First-principles data

compound, space group, case, method, remark, result, measured
Co1 Ge1 Ir1 Mn1, #216, transition: Curie, "PBE force theorem, mean field", -, Curie point from molecular-field theory with force-theorem exchange constants 1127 K, -
Ag1 Cs3 O1, #194, -, HSE06 hybrid DFT, -, calculated band-gap energy 2.20 eV, -
Cl4 O3 U2, #12, -, r2SCAN+rVV10, -, crystal density 4.71 g/cm3; energy relative to the most stable decomposition products 30 meV atom⁻¹; E_coh 5.56 eV per atom, -
Ba1 N6 W3, #193, -, r2SCAN meta-GGA, -, calculated band-gap energy 0.00 eV, -
Cl2 H1 Ti1, #12, -, r2SCAN+U, -, formation energy from the elements -1.26 eV per atom, -
Br6 Cu2 Sn1, #12, -, HSEsol, -, mean atomic volume 30.5 Å3/atom, -
Cd(OH)F·2H2O, #8, -, r2SCAN+D4, -, calculated band-gap energy 3.47 eV, -
Ca13Ni2Zn3, Immm, no spin, r2SCAN meta-GGA, -, formation energy from the elements -0.07 eV per atom, -
Li8GdCu, P4mm, -, r2SCAN meta-GGA, -, maximum magnetic moment on an individual atom 7.31 Bohr magnetons; μ_0M 0.02 T; absolute spin polarisation at the Fermi level 5 %, -
Br6 Cl14 Cs10 Cu9, #2, -, r2SCAN meta-GGA, the magnetic order is undecided, net magnetic moment μ 0.00 Bohr magnetons per atom, -
Fe4 K2 O7, #162, -, r2SCAN+U, -, "calculated smallest direct band-gap energy E_g,dir 2.42 eV", "optical gap 1.44 eV (powder, UV-visible diffuse reflectance)"
Co1 F6 K2 Pd1, #83, -, "r2SCAN linear response, mean field", -, linear-response MFA antiferromagnetic transition temperature T_N 641 K, -
Br1 Cl5 Cr1 Mn2, #31, -, r2SCAN+U+rVV10, -, formation energy from the elements -1.44 eV per atom, -
Cr2 Ge2 La1, #139, -, DFT (PBE), -, mean atomic volume 19.2 Å3/atom, -
Tl2Zr(BO3)2, R-3m, -, r2SCAN+rVV10, -, mean atomic volume 13.9 Å3/atom, -
Pd1 S4 Sn1 Tl2, #140, -, "r2SCAN+rVV10, from the elastic constants", -, longitudinal elastic wave velocity of the polycrystalline aggregate 2.95 km s⁻¹; polycrystalline transverse sound velocity 1.52 km s⁻¹; θ_D from the elastic constants C_ij 168 K, -
Ni8FeS8, Fm-3m, -, r2SCAN meta-GGA, -, crystal density 5.20 g/cm3; energy relative to the most stable decomposition products 20 meV atom⁻¹; E_coh 4.31 eV per atom; total DOS at the Fermi energy 0.67 per eV per atom, -
K2 Mn3 S4, #21, -, DFT (PBE), -, crystal density 3.02 g/cm3; energy relative to the most stable decomposition products 4 meV atom⁻¹; E_coh 3.79 eV per atom, "K2 Mn3 S4 (orthorhombic): density 2.83 g/cm³ (single crystal, X-ray)"
Br1 C8 K1, #11, -, r2SCAN+rVV10, -, mean atomic volume 14.1 Å3/atom, -
Cu1 Si2 Zr1, #129, -, r2SCAN meta-GGA, -, modulus of rigidity 93 GPa; Young's modulus of elasticity 227 GPa, -
Cu1 F1 Fe3 O5, #7, -, r2SCAN meta-GGA, -, maximum magnetic moment on an individual atom 3.73 Bohr magnetons; μ_0M 0.00 T; ferromagnetic stabilization energy relative to the lowest competing magnetic order -207 meV per magnetic atom, -
Br4 Mn1 Na1, #43, -, r2SCAN+U, -, net magnetic moment μ 0.67 Bohr magnetons per atom, -
RbBiF6, Fm-3m, -, PBE0, -, formation energy from the elements -2.28 eV per atom, -
Bi2 Li2 Mn1, #72, -, r2SCAN meta-GGA, -, formation energy from the elements -0.21 eV per atom, -
Cu1 O1 S1 Y1, #129, -, r2SCAN meta-GGA, -, net magnetic moment μ 0.00 Bohr magnetons per atom, -
lanthanum oxytelluride (La2O2Te), #139, -, HSE06 hybrid DFT, -, "calculated smallest direct band-gap energy E_g,dir 3.08 eV", -
Ac1 P1 Sb1 Sn1, #129, -, "the learned potential PET-MAD, at its own relaxed structure and not DFT's", -, "V_0 (MLIP-relaxed structure) 32.29 Å3/atom; MLFF-predicted E_form after MLFF relaxation -0.732 eV per atom; ML-potential decomposition energy (negative if stable, all structures relaxed with the same potential) 129 meV atom⁻¹", -
Gd1 Rh3 Si2, #74, -, DFT (PBE), -, bulk modulus K 170 GPa, -
diindium tritelluride (In2Te3), #4, -, r2SCAN+rVV10, -, mean atomic volume 41.1 Å3/atom, In2Te3 (F-43m): volume 35.18 Å³/atom (diffraction)
Ni1 O9 Ru2 Sr3, #165, -, HSE06 hybrid DFT, -, "calculated smallest direct band-gap energy E_g,dir 2.47 eV; crystal density 6.15 g/cm3", -
AgRuF8, Fd-3m, -, DFT (PBE), -, maximum magnetic moment on an individual atom 1.06 Bohr magnetons; μ_0M 0.08 T; absolute spin polarisation at the Fermi level 100 %; ferromagnetic stabilization energy relative to the lowest competing magnetic order -2 meV per magnetic atom, -
As2 Au3 Cs1 K2, #166, -, r2SCAN meta-GGA, -, net magnetic moment μ 0.00 Bohr magnetons per atom, -